DFT results

At the r²SCAN level, the (010) facet of HfSiO4 (hafnium silicate) (Cmmm, #65) (12.9 Å slab) shows a conduction band minimum below the vacuum level of 5.4 eV.

According to SevenNet-l3i5 (machine-learned potential), the (11-20) surface of NaBiTe2 (R-3m) (4.5 Å film) has a surface energy γ of 0.2 J/m^2.

At the r2SCAN+D3(BJ) level, In3Al3S2Se4 (Cm) shows a computed bandgap of 1.4 eV.

At the LDA level, the GeN2OSi (010) surface (Cc, #9) (8.5 Å slab) (remark: doubtful: it includes the strain energy of another functional's geometry) shows a surface energy γ of 2.1 J/m^2.

At the LDA level, Vac_{As}⁰ (site 2 of 3) in Al5As3PSb (Imm2, #44) (30-atom simulation cell) shows a computed max. energy gap near EF of 0.345 eV and a computed HOMO-LUMO gap of 0.000 eV.

At the PBEsol level, the intermetallic Pt2Ga3 (0001) surface (P-3m1, #164) (10.4 Å slab) (remark: doubtful) shows a density of states within about 0.2 eV of the Fermi energy of 0.244 states/eV per atom.

At the PET-OMat-S (machine-learned potential) level, intermetallic Rh2CoCu3Ni2 (Fmm2, #42) shows a bulk modulus B of 166 GPa.

According to PBE, the AlAs2Ga2P (11-20) surface (P3m1, #156) (7.9 Å slab) has a VBM depth below vacuum of 5.2 eV.

At the PBE level, In3GaSb4 (P-43m) shows an enthalpy of formation of -0.1 eV atom⁻¹.

At the BLYP level, the (001) facet of InI (indium(I) iodide) (Cmcm, #63) (7.0 Å slab) shows a conduction band minimum below the vacuum level of 3.2 eV.

At the PBE level, intermetallic ZrTi3 (P63/mmc, #194) shows a density of states within about 0.2 eV of the Fermi energy of 1.141 states/eV per atom.

At the r²SCAN level, Zn_{Al} (next to 4 As) in Al2AsP (R3m, #160) (on 1 of 16 sublattice sites) (remark: doubtful: the moment doesn't fit the electron count, so bands are partly filled on this k-mesh) shows a total spin magnetic moment of the cell of 0.550 μ_B and a highest spin moment of any atom of 0.071 μ_B.

According to CHGNet 0.3.0+D3(BJ) (machine-learned potential), Al3GaN4 (Pm-3m) has a V/N of 9 Å³ per atom.

At the PBE0@PBE level, the (100) facet of Ag3PS4 (silver thiophosphate) (Pmn21, #31) (11.3 Å slab) shows a conduction band minimum below the vacuum level of 3.2 eV.

According to PBE, a 2D form of PtSeTe (P3m1, #156) (3-layer slab) has a density of states within about 0.2 eV of the Fermi energy of 0.271 states/eV per atom.

At the PBE level, scandium tantalum gallium arsenide (Sc2Ta2GaAs) (F222, #22) shows a unit cell dimension a of 5.282 Å, a unit cell dimension b of 8.913 Å and a c of 9.314 Å.

At the PBE level, Sr_{Rb} in cubic rubidium cadmium fluoride (on 1 of 8 sublattice sites) (remark: doubtful) shows a ΔE_sub of -0.7 eV.

At the PBEsol level, a neutral La vacancy (13-fold site) in La8Te (P-62m) (27-atom cell) shows a density of states within about 0.4 eV of the Fermi energy of 1.408 states/eV per atom.

According to LDA, the (100) facet of titanium nickel silicide (TiNiSi2) (Pmmn, #59) (7.7 Å slab) has a work function φ of 4.8 eV.

At the r²SCAN level, a (100) surface slab of intermetallic Ni2Ag3 (thickness of about 8 Å, with substitution of the outermost Ag by Au) (remark: doubtful) shows a work function φ of 4.8 eV.

According to PBEsol, hexagonal close-packed yttrium has a V/N of 31 Å³ per atom. Experiment gives it a volume of 33.18 Å³/atom (diffraction).

At the MACE-MPA-0+D3(BJ) (machine-learned potential) level, Br substituting for Se in HfZr2S5Se (P3m1) (1 in 4) shows a ΔE_sub of -0.7 eV.

At the PBEsol level, N substituting for O (next to 2 Si and 1 Zn) in ZnSiO3 (C2/m) (1 in 18) shows a total spin magnetic moment of the cell of 1 μ_B and a highest spin moment of any atom of 0.542 μ_B.

At the MACE-MPA-0 (machine-learned potential) level, intermetallic Pt2CoNi5 (Immm, #71) shows a V/N of 12 Å³ per atom.